Calculated properties

compound, symmetry, method, result, experiment
AgUNbO6, No. 163, r2SCAN shifted to the HSE06 gap, refractive index extrapolated to infinite wavelength 2.26; ε∞ 5.12; index of refraction n for 589 nm light 2.38; static electronic birefringence 0.262; birefringence at a wavelength of 589 nm 0.299; reciprocal dispersive power 12, -
C30H38N4O6S2, P-1, r2SCAN+rVV10 shifted to the HSE06 gap, refractive index extrapolated to infinite wavelength 1.73; ε∞ 3.00; index of refraction n for 589 nm light 1.77; static electronic birefringence 0.184; birefringence at a wavelength of 589 nm 0.211; reciprocal dispersive power 24, -
Na3NpS4, No. 13, r2SCAN shifted to the HSE06 gap, "refractive index extrapolated to infinite wavelength 2.78; ε∞ 7.71; index of refraction n for 589 nm light 2.60; static electronic birefringence 0.848; birefringence at a wavelength of 589 nm 1.472; E_onset (direct absorption, α = 1/μm) 1.21 eV", -
Tl2Au2P2Se6, No. 12, r2SCAN+rVV10 shifted to the HSE06 gap, "refractive index extrapolated to infinite wavelength 2.90; ε∞ 8.39; index of refraction n for 589 nm light 3.32; static electronic birefringence 0.043; birefringence at a wavelength of 589 nm 0.167; E_onset (direct absorption, α = 1/μm) 2.15 eV", -
RbNaPtF6, No. 149, r2SCAN shifted to the HSE06 gap with spin–orbit coupling, refractive index extrapolated to infinite wavelength 1.47; ε∞ 2.15; index of refraction n for 589 nm light 1.48; static electronic birefringence 0.009; birefringence at a wavelength of 589 nm 0.010; reciprocal dispersive power 54, -
silver(I) arsenate, No. 161, r2SCAN shifted to the HSE06 gap, "refractive index extrapolated to infinite wavelength 2.10; ε∞ 4.41; index of refraction n for 589 nm light 2.24; static electronic birefringence 0.009; birefringence at a wavelength of 589 nm 0.041; E_onset (direct absorption, α = 1/μm) 1.90 eV", -
CaCo3(P2O7)2, P21/c, r2SCAN+U shifted to the HSE06 gap, refractive index extrapolated to infinite wavelength 1.70; ε∞ 2.89; index of refraction n for 589 nm light 1.72; static electronic birefringence 0.018; birefringence at a wavelength of 589 nm 0.019; reciprocal dispersive power 63, -
apatite-type barium chlorophosphate, -, r2SCAN shifted to the HSE06 gap, refractive index extrapolated to infinite wavelength 1.71; ε∞ 2.91; index of refraction n for 589 nm light 1.72; static electronic birefringence 0.004; birefringence at a wavelength of 589 nm 0.005; reciprocal dispersive power 64, "refractive index = 1.701 (at 589 nm, in the basal plane)"
Cs2PbHgO4, No. 5, r2SCAN shifted to the HSE06 gap, refractive index extrapolated to infinite wavelength 2.01; ε∞ 4.03; index of refraction n for 589 nm light 2.12; static electronic birefringence 0.213; birefringence at a wavelength of 589 nm 0.228; reciprocal dispersive power 9.1, -
TlMnGe2Br8, No. 2, r2SCAN+U+rVV10 shifted to the HSE06 gap, "refractive index extrapolated to infinite wavelength 2.44; ε∞ 5.95; index of refraction n for 589 nm light 2.20; static electronic birefringence 0.381; birefringence at a wavelength of 589 nm 0.416; E_onset (direct absorption, α = 1/μm) 0.94 eV", -
Co2Mn3Cr(PO4)6, No. 1, r2SCAN+U shifted to the HSE06 gap, "refractive index extrapolated to infinite wavelength 1.94; ε∞ 3.78; index of refraction n for 589 nm light 2.13; static electronic birefringence 0.057; birefringence at a wavelength of 589 nm 0.140; E_onset (direct absorption, α = 1/μm) 2.26 eV", -
sodium magnesium phosphate, No. 62, r2SCAN shifted to the HSE06 gap, refractive index extrapolated to infinite wavelength 1.57; ε∞ 2.46; index of refraction n for 589 nm light 1.58; static electronic birefringence 0.013; birefringence at a wavelength of 589 nm 0.013; reciprocal dispersive power 84, -
RbTl2In3F12, No. 166, r2SCAN shifted to the HSE06 gap, refractive index extrapolated to infinite wavelength 1.56; ε∞ 2.45; index of refraction n for 589 nm light 1.59; static electronic birefringence 0.034; birefringence at a wavelength of 589 nm 0.037; reciprocal dispersive power 38, -
FrYPo2, No. 194, r2SCAN+rVV10 shifted to the HSE06 gap, "refractive index extrapolated to infinite wavelength 2.67; ε∞ 7.13; index of refraction n for 589 nm light 3.22; static electronic birefringence 0.082; birefringence at a wavelength of 589 nm 0.063; E_onset (direct absorption, α = 1/μm) 2.15 eV", -
BaBe2MnCl8, No. 148, r2SCAN+U shifted to the HSE06 gap, refractive index extrapolated to infinite wavelength 1.78; ε∞ 3.18; index of refraction n for 589 nm light 1.81; static electronic birefringence 0.003; birefringence at a wavelength of 589 nm 0.003; reciprocal dispersive power 46, -
CaInP, No. 62, r2SCAN+rVV10 shifted to the HSE06 gap, "refractive index extrapolated to infinite wavelength 3.95; ε∞ 15.6; index of refraction n for 589 nm light 4.59; static electronic birefringence 0.982; birefringence at a wavelength of 589 nm 0.940; E_onset (direct absorption, α = 1/μm) 0.53 eV", -
KNa(O2)3, No. 2, r2SCAN shifted to the HSE06 gap, "refractive index extrapolated to infinite wavelength 2.19; ε∞ 4.80; static electronic birefringence 0.326; birefringence at a wavelength of 589 nm 2.480; E_onset (direct absorption, α = 1/μm) 1.42 eV; calculated excess of the optical onset over the energy gap 0.04 eV", -
CaMgNiF6, No. 163, r2SCAN+U shifted to the HSE06 gap, refractive index extrapolated to infinite wavelength 1.44; ε∞ 2.08; index of refraction n for 589 nm light 1.45; static electronic birefringence 0.010; birefringence at a wavelength of 589 nm 0.011; reciprocal dispersive power 92, -
C30H22N2O2S4, No. 2, r2SCAN+rVV10 shifted to the HSE06 gap, "refractive index extrapolated to infinite wavelength 2.16; ε∞ 4.65; index of refraction n for 589 nm light 2.73; static electronic birefringence 0.708; birefringence at a wavelength of 589 nm 2.056; E_onset (direct absorption, α = 1/μm) 1.21 eV", -
Sr3Ga2O6, I4/mmm, r2SCAN shifted to the HSE06 gap, refractive index extrapolated to infinite wavelength 1.89; ε∞ 3.56; index of refraction n for 589 nm light 1.93; static electronic birefringence 0.039; birefringence at a wavelength of 589 nm 0.050; reciprocal dispersive power 28, -
CsFeGaF6, No. 74, r2SCAN+U shifted to the HSE06 gap, refractive index extrapolated to infinite wavelength 1.50; ε∞ 2.24; index of refraction n for 589 nm light 1.51; static electronic birefringence 0.010; birefringence at a wavelength of 589 nm 0.010; reciprocal dispersive power 73, -
yttrium oxyselenide, No. 164, r2SCAN shifted to the HSE06 gap, refractive index extrapolated to infinite wavelength 2.23; ε∞ 4.99; index of refraction n for 589 nm light 2.31; static electronic birefringence 0.036; birefringence at a wavelength of 589 nm 0.036; reciprocal dispersive power 24, -
NaSbBr2F4, No. 84, r2SCAN shifted to the HSE06 gap, refractive index extrapolated to infinite wavelength 1.61; ε∞ 2.59; index of refraction n for 589 nm light 1.64; static electronic birefringence 0.122; birefringence at a wavelength of 589 nm 0.136; reciprocal dispersive power 32, -
inverse spinel zinc orthostannate, No. 74, r2SCAN shifted to the HSE06 gap, refractive index extrapolated to infinite wavelength 1.93; ε∞ 3.72; index of refraction n for 589 nm light 1.97; static electronic birefringence 0.036; birefringence at a wavelength of 589 nm 0.036; reciprocal dispersive power 30, "Zn2SnO4 (Fd-3m): refractive index = 2, electronic permittivity = 4.13 (film, optical reflectance)"